Computed values

LDA gives Y4MgZnS8 (space group F-43m) (-0.75% uniaxial strain along [111]) a calculated band gap of 0.94 eV.

PBEsol gives γ-indium sulfide a calculated band gap of 0.41 eV. Experimentally, In2S3 (γ, P-3m1) has an optical gap of 1.44 eV (300 K, Sb-doped, absorption).

GW (G₀W₀@PBE) gives ordered In<sub>0.5</sub>Al<sub>0.5</sub>P (space group P3m1) a calculated band gap of 2.14 eV. Measurements on In0.5Al0.5P (zincblende random alloy, F-43m) find a smallest direct gap of 2.6 eV (film, low-temperature optical absorption).

GW (G₀W₀@PBE) gives Ga1 In2 P3 (space group P3m1) a calculated band gap of 1.23 eV.

HSE06@PBE predicts that Mg2 Sb2 Sr1 (space group P-3m1) has a calculated band gap of 1.54 eV.

PBEsol gives SnSi4Ge5 (space group R3m) (-2.25% biaxial strain in the (0001) plane, other dimensions held) a calculated band gap of 0.00 eV.

PBE predicts that a 2D sheet of gallium selenide (uniaxial strain of +1% parallel to the shortest primitive vector) has a calculated band gap of 1.72 eV.

HSE06@PBE gives cesium tellurium chloride (space group Fm-3m) a calculated band gap of 3.20 eV. Experimentally, it has an optical gap of 2.51 eV (powder, optical absorption edge).

PBE gives BaSrTi2O6 (space group I4mm) (+1% uniaxial strain along [100]) a calculated band gap of 1.82 eV. When Ba0.5Sr0.5TiO3 (alloy, Pm-3m) is measured, the optical gap is 3.2 eV (film, spin-coated at 8000 rpm on Si, annealed at 850 C, Tauc plot from reflectance).

HSE06@PBE gives Ag1 Na1 O1 (space group I4/mmm) ([001] axis strained uniaxially by -1%) a calculated band gap of 2.34 eV.

LDA predicts that a sheet of PbO (+1.5% uniaxial strain in its plane, at right angles to a shortest lattice vector) has a calculated band gap of 2.71 eV.

r2SCAN gives Hf2 Si8 Ti3 Zr3 (space group Pmm2) a calculated band gap of 0.00 eV.

PBE gives Hf1 Mo1 P2 (space group P-3m1) ([11-20] axis strained by +3.6%, remaining dimensions unchanged) a calculated band gap of 0.00 eV.

rev-vdW-DF2 gives magnesium metastannate (space group R3m) (with the lattice vectors of MgGeO<sub>3</sub>) a calculated band gap of 0.23 eV. In experiments on MgSnO3 (phase not stated), the optical gap is 3.38 eV (film, direct allowed, spray-deposited from 1:1 Mg:Sn solution, annealed at 500 C, Tauc plot).

GFN1-xTB (tight binding) predicts that SnSi5C4Ge2 (space group P3m1) (-0.5% uniaxial strain along [1-100]) has a calculated band gap of 0.00 eV.

PBEsol gives Cl1 Cs1 I2 Pb1 (space group Pmmm) (2 GPa) a calculated band gap of 2.22 eV.